We ran DFT-PBEsol on rock-salt HfN (Fm-3m) and found that its a-axis length is 4.501 Å, its theoretical density is 14.02 g/cm³, its ⟨dNN⟩ is 2.251 Å, its shortest bond length from N to its first coordination sphere is 2.251 Å and its longest N bond length in the first coordination shell is 2.251 Å. Measurements on HfN (Fm-3m) find a = 4.521 Å (rocksalt, diffraction) and a density of 13840 kg/m³.

When mixed-valence perovskite AuCsI3 is calculated with DFT-PBEsol, the hole effective mass (harmonic mean over directions) is 0.149 mₑ, the VRH shear modulus G is 6.00 GPa, the Young's modulus (Voigt–Reuss–Hill average) is 15.88 GPa, the C11 is 28.45 GPa and the C12 is 18.51 GPa.

When cubic ordered Na0.75Li0.25Cl (Pm-3m) is calculated with PBE+D4, the ΔHf is -1.93 eV per atom.

When Li3Ga2 (R-3m) is calculated with DFT-PBE, the volume per atom is 15.5 Å³ per atom. In the lab, it shows a volume of 15.30 Å³/atom (diffraction).

We ran DFT-PBEsol on tetragonal ordered Sc0.5In0.5N (P-4m2) and found that its theoretical density is 5.284 g/cm³, its ⟨dNN⟩ is 2.107 Å, its a-axis length is 3.494 Å, its c-axis length is 4.835 Å and its average nearest-neighbor distance at the 4-coordinate In site is 2.162 Å.

We ran DFT (LDA) on Tc (Fm-3m) and found that its C44 is 193.9 GPa, its Poisson's ratio (Voigt–Reuss–Hill average) is 0.303, its polycrystalline P-wave velocity is 6.920 km/s, its polycrystalline transverse sound velocity is 3.679 km/s and its θD from the mean sound velocity is 508.7 K. Experimentally, Tc (P63/mmc) has a Debye temperature of 454 K (compiled low-temperature limit). Experimentally, Tc (hcp, P63/mmc) has a Poisson's ratio of 0.309 (polycrystal, 298 K), a longitudinal speed of sound of 6220 m/s (polycrystal, 298 K) and a transverse speed of sound of 3270 m/s (polycrystal, 298 K).

When tetragonal Al4CuTi (I4/mmm) is calculated with RPBE, the mean density of states in a window of roughly ±0.2 eV centred on EF is 0.873 states/eV per atom.

When arsenopyrite-type AsRuS is calculated with DFT-PBEsol, the bulk modulus is 173 GPa.